DFT results

According to r2SCAN, As1 Ca1 S3 in #14 (remark: without LO-TO splitting) has a top zone-centre optical mode of 451 1/cm. At the r2SCAN+rVV10 level, As3 Bi1 Ga4 in #215 (remark: without LO-TO splitting) shows a top zone-centre optical mode of 247 1/cm. At the r2SCAN level, S4 Y2 Zn1 in #62 (remark: without LO-TO splitting) shows a top zone-centre optical mode of 365 1/cm. According to r2SCAN, cubic CuTi₂S₄ (remark: without LO-TO splitting) has a top zone-centre optical mode of 404 1/cm. According to r2SCAN, LiNbO3-type LiTaO₃ (remark: without LO-TO splitting) has a top zone-centre optical mode of 917 1/cm. According to r2SCAN, Ca1 O7 Ti3 in #62 (remark: without LO-TO splitting) has a top zone-centre optical mode of 1033 1/cm. According to r2SCAN+U, TiV2O6 in C2/m (remark: has imaginary modes; without LO-TO splitting) has a top zone-centre optical mode of 964 1/cm. According to r2SCAN, Al1 Zr3 in #221 (remark: without LO-TO splitting) has a top zone-centre optical mode of 244 1/cm. At the r2SCAN level, As2 Ru3 Ti2 in #160 (remark: without LO-TO splitting) shows a top zone-centre optical mode of 288 1/cm. At the r2SCAN level, Ca1 O4 W1 in #141 (remark: without LO-TO splitting) shows a top zone-centre optical mode of 979 1/cm. Experiment gives Ca1 O4 W1 (I41/a) a highest zone-centre phonon of 911 cm⁻¹ (room-temperature Raman scattering). According to r2SCAN, Mg1 O2 Sr1 in #62 (remark: without LO-TO splitting) has a top zone-centre optical mode of 673 1/cm. At the r2SCAN level, Ir1 Mg1 O6 Sr3 in #167 (remark: without LO-TO splitting) shows a top zone-centre optical mode of 660 1/cm. At the r2SCAN+U level, Mn3 O8 V1 in #36 (remark: without LO-TO splitting) shows a top zone-centre optical mode of 712 1/cm. According to r2SCAN, Ga1 In1 N2 in #26 (remark: without LO-TO splitting) has a top zone-centre optical mode of 662 1/cm. At the r2SCAN+U level, ramsdellite MnO₂ in #62 (remark: without LO-TO splitting) shows a top zone-centre optical mode of 813 1/cm. Experiment gives MnO2 (lambda, delithiated spinel, Fd-3m) a highest zone-centre phonon of 640 cm⁻¹ (powder, ex situ Raman mapping). According to r2SCAN, Ba2 Nb1 O6 Rh1 in #225 (remark: without LO-TO splitting) has a top zone-centre optical mode of 774 1/cm. At the r2SCAN level, LiMgAsO4 in Pnma (remark: without LO-TO splitting) shows a top zone-centre optical mode of 903 1/cm. At the r2SCAN level, Cu1 F1 Sr1 Te1 in #129 (remark: has imaginary modes; without LO-TO splitting) shows a top zone-centre optical mode of 271 1/cm. At the r2SCAN+rVV10 level, C₁₆H₂₀NiO₁₀ in #2 (remark: has imaginary modes; without LO-TO splitting) shows a top zone-centre optical mode of 3555 1/cm. At the r2SCAN+rVV10 level, CsAg4Cl7 in Immm (remark: without LO-TO splitting) shows a top zone-centre optical mode of 293 1/cm. At the r2SCAN level, Ag3 F6 Mg1 in #14 (remark: without LO-TO splitting) shows a top zone-centre optical mode of 468 1/cm. According to PBEsol+U, Ag1 O4 Te1 in #14 (remark: without LO-TO splitting) has a top zone-centre optical mode of 713 1/cm. At the r2SCAN level, huntite-type YAl₃(BO₃)₄ (remark: without LO-TO splitting) shows a top zone-centre optical mode of 1350 1/cm. Experimentally, YAl3(BO3)4 (R32) has a highest zone-centre phonon of 1353 cm⁻¹ (powder, IR absorption in KBr). At the r2SCAN level, O2 Sb2 Se1 in #139 (remark: has imaginary modes; without LO-TO splitting) shows a top zone-centre optical mode of 420 1/cm.